Computed values

At the DFT-HSE06 level, SnGe₃Si₆ (space group No. 119) shows a computed band gap of 0.9 eV.
At the DFT-PBEsol level, Ni3Cu (space group I4/mmm) shows an energy of formation of 0.0 eV/atom.
At the HSE06+D3 level, C₇H₈O₂Te (space group No. 2) shows a computed band gap of 3.0 eV.
At the DFT-HSE06 level, InGa₂Al₃As₆ (space group No. 156) (keeping the InGa₂Al₃P₆ lattice) shows a computed smallest direct gap of 1.595 eV.
At the DFT (LDA) level, Ta₃Mo₄ (space group No. 160) (remark: doubtful: it includes the strain energy of another functional's geometry) shows an energy of formation of -0.1 eV/atom.
According to vdW-DF3-opt2, Cd4SSeTe2 (space group I-42m) has a volume of 31 Å³/atom.
At the DFT-r2SCAN level, CsRb₃P₂Br₁₀ (space group No. 25) shows a hole mass (harmonic mean over directions) of 1.823 m_e, a shear modulus (Hill average) of 6.53 GPa, a Young's modulus (Hill average) of 16.46 GPa, a Poisson's ratio (Hill average) of 0.260 and a longitudinal speed of sound in a polycrystal of 2.389 km/s.
At the DFT-r2SCAN level, famatinite Cu₃SbS₄ shows a volume of 19 Å³/atom. As measured, it has a volume of 19.49 Å³/atom (diffraction).
At the DFT-r2SCAN level, SrCaZnP2 (space group Cmc21) shows a volume of 23 Å³/atom.
At the rVV10 level, C₂H₆Hg (space group No. 14) shows an energy of formation of -0.1 eV/atom.
According to DFT-PBEsol, W₃Te₄ (space group No. 176) has an energy of formation of 0.2 eV/atom.
At the HSE06@PBE level, SrBaZr2O6 (space group P4/mmm) shows a computed band gap of 5.1 eV.